Simulation summary

tetragonal CrLa$_2$O$_6$ in I$\bar{4}$2m, no. 121, cell parameters taken from La$_2$MoO$_6$
functional: PBEsol+U
remark: doubtful
reciprocal of the direction-averaged inverse hole effective mass: 3.109 m_0

tetragonal BaCoCuO$_5$Y in P4mm, no. 99, +3% strain applied along the [100] axis
functional: CHGNet 0.3.0 (machine-learned potential)
strain-induced change in total energy: 3.105 meV atom⁻¹
uniaxial stress (tension positive): 2.223 GPa

tetragonal Cu$_2$PdZr in P4/mmm, no. 123
functional: revTPSS
electronic DOS in a window of about ±0.2 eV centered on the Fermi energy: 0.802 states/eV per atom
mean magnitude of the group velocity on the Fermi surface: 3.548 10⁵ m/s

SiSn in R3m, -0.75% uniaxial strain along [11-20]
functional: LAK
electronic DOS in a window of about ±0.2 eV centered on the Fermi energy: 0.063 states/eV per atom
strain-induced change in total energy: 0.468 meV atom⁻¹
uniaxial stress (tension positive): -0.725 GPa

thallium gallium ditelluride, 2D form, uniaxially strained in-plane by -1.5%, normal to a shortest lattice vector
functional: PET-OMat-S+D3(BJ) (machine-learned potential)
strain-induced change in total energy: 1.129 meV atom⁻¹
uniaxial stress (tension positive): -0.617 N/m

monoclinic B$_4$GaP$_5$ in Cm, no. 8
functional: PBEsol
remark: without LO-TO splitting
highest phonon wavenumber at q = 0 (without LO–TO splitting): 764 cm⁻¹

orthorhombic GeO$_8$Si$_2$Sn in Cmm2, no. 35
functional: GW (G0W0 from PBE)
calculated direct gap E$_g$,dir: 4.810 eV

cubic dibarium silicide in Fm$\bar{3}$m, no. 225, +1.5% (001) biaxial strain
functional: PBE
remark: doubtful: the gap is so narrow that the bands may be crossed or inverted
calculated direct gap E$_g$,dir: 0.044 eV

trigonal B$_2$NP in P3m1, no. 156
functional: GFN1-xTB (tight binding)
conduction-band effective mass: 0.74 m_0

tetragonal NbO$_6$Sr$_2$Ti in P4/mmm, no. 123
functional: LDA
D$_{calc}$: 5.679 g/cc
average nearest-neighbour interatomic distance: 2.104 Å
unit cell dimension a: 3.921 Å
c: 7.835 Å
⟨d$_{NN}$⟩ (Ti site, 6-fold coordination): 1.957 Å

alpha-diplatinum silicide, +0.5% strain applied along the [001] axis
functional: CHGNet 0.3.0 (machine-learned potential)
frequency of the lowest Γ-point optical mode (negative values denote imaginary frequencies): 70.69 cm⁻¹

Cd2SeTe in R3m, -2% biaxial strain in the (0001) plane
functional: PBEsol
strain-induced change in total energy: 6.530 meV atom⁻¹
⟨σ$_∥$⟩ (tension positive): -1.587 GPa

tetragonal niobium monophosphide in I4$_1$md, no. 109
functional: RPBE
frequency of the lowest Γ-point optical mode (negative values denote imaginary frequencies): 176.9 cm⁻¹

cubic monostrontium ruthenate in Pm$\bar{3}$m, no. 221
functional: r2SCAN
net magnetization: 0.45 μB/atom
experiment: SrRuO3 (orthorhombic perovskite, Pnma): saturation moment per atom 0.28 μB

orthorhombic Cs$_2$Se$_2$Te in Cmc2$_1$, no. 36, +0.8% strain applied along the [010] axis
functional: r²SCAN0
calculated energy band gap: 2.38 eV

orthorhombic zirconium titanate in P2$_1$2$_1$2, no. 18, under biaxial strain of -1.5% in the (010) plane, other dimensions fixed
functional: rigid-ion Morse (force field)
strain-induced change in total energy: 9.367 meV atom⁻¹
⟨σ$_∥$⟩ (tension positive): -8.958 GPa

zincblende gallium monoarsenide in F$\bar{4}$3m, no. 216, +1.2% (110) biaxial strain
functional: PBE
D$_{calc}$: 4.968 g/cc
average nearest-neighbour interatomic distance: 2.497 Å
minimum first-shell distance around As: 2.497 Å
first-shell As bond distance (max.): 2.511 Å
strain along the (110) plane normal: -0.555 %
experiment: unstrained GaAs (F-43m): density 5.32 g/cm³ (semi-insulating)

AlB3N3P in Pmm2, at 4.5 GPa
functional: GW (G0W0 from PBEsol)
calculated direct gap E$_g$,dir: 1.836 eV

rutile hafnium(IV) oxide
functional: PBEsol
arithmetic mean of the Voigt and Reuss shear moduli: 104.2 GPa
Young's modulus E in the Hill approximation: 271.7 GPa
stiffness matrix element C11: 282.8 GPa
stiffness matrix element C12: 209.3 GPa
stiffness matrix element C13: 159.0 GPa
experiment: HfO2 (P21/c): shear modulus 109.2 GPa (powder, sonic resonance at room temperature); HfO2 (phase not stated): Young's modulus 220 GPa

trigonal Mg$_2$O$_3$Zn in P$\bar{3}$m1, no. 164, +3% (0001) biaxial strain
functional: PBEsol
ε(0): 17.2

hexagonal CCrMoN in P$\bar{6}$m2, no. 187, pressure: 4 GPa
functional: PBEsol
volume change: -1.058 %

B2 AlSc in Pm$\bar{3}$m, no. 221, cell parameters taken from ScPt
functional: LDA
ν$_{VRH}$: 0.286

rhombohedral GeI$_2$LaY in R3m, no. 160, +3% (0001) biaxial strain
functional: PBE+D3(BJ)
strain-induced change in total energy: 13.14 meV atom⁻¹
⟨σ$_∥$⟩ (tension positive): 2.021 GPa

hexagonal C$_2$GeTi$_3$ in P6$_3$/mmc, no. 194, under biaxial strain of +1.5% in the (0001) plane, other dimensions fixed
functional: PBEsol
remark: without LO-TO splitting
highest phonon wavenumber at q = 0 (without LO–TO splitting): 658 cm⁻¹
experiment: unstrained C2GeTi3 (P63/mmc): highest zone-centre phonon 664 cm⁻¹ (highest Raman-active mode, A1g, Raman spectroscopy)

TaNbP2 in Imm2, -1% uniaxial strain along [100]
functional: MACE-MPA-0 (machine-learned potential)
strain-induced change in total energy: 1.469 meV atom⁻¹
uniaxial stress (tension positive): -3.051 GPa

monoclinic GeSSe in Pc, no. 7
functional: SevenNet-0 (machine-learned potential)
remark: doubtful: it relaxed to a cell whose proportions differ from the given one's by over 8%
average volume per atom: 27.5 A^3/atom

4H hexagonal metallic silver, strained +3% in shear between [0001] and [11$\bar{2}$0]
functional: PET-OMAD-S (machine-learned potential)
strain-induced change in total energy: 1.841 meV atom⁻¹
shear stress component: 1.129 GPa

anhydrous magnesium chloride, 2D form, cell parameters taken from MgBr$_2$
functional: PBEsol
ionization potential (IP): 8.16 eV

trigonal Al$_3$AsPSb in P3m1, no. 156, pressure: 6 GPa
functional: PBE
remark: without LO-TO splitting
highest phonon wavenumber at q = 0 (without LO–TO splitting): 442 cm⁻¹

hexagonal BiS$_4$V in P$\bar{6}$m2, no. 187
functional: LDA
electronic DOS in a window of about ±0.2 eV centered on the Fermi energy: 0.750 states/eV per atom
near-E$_F$ spin polarization: -27.81 %
maximum spin magnetic moment on a single atom: 0.725 μB

ZrO2 in P42/nmc
functional: GW (G0W0 from PBE)
calculated energy band gap: 5.49 eV
experiment: band gap 5.8 eV (tetragonal)

trigonal CoCuPd in P$\bar{3}$m1, no. 164
functional: PBE
net magnetization: 0.63 μB/atom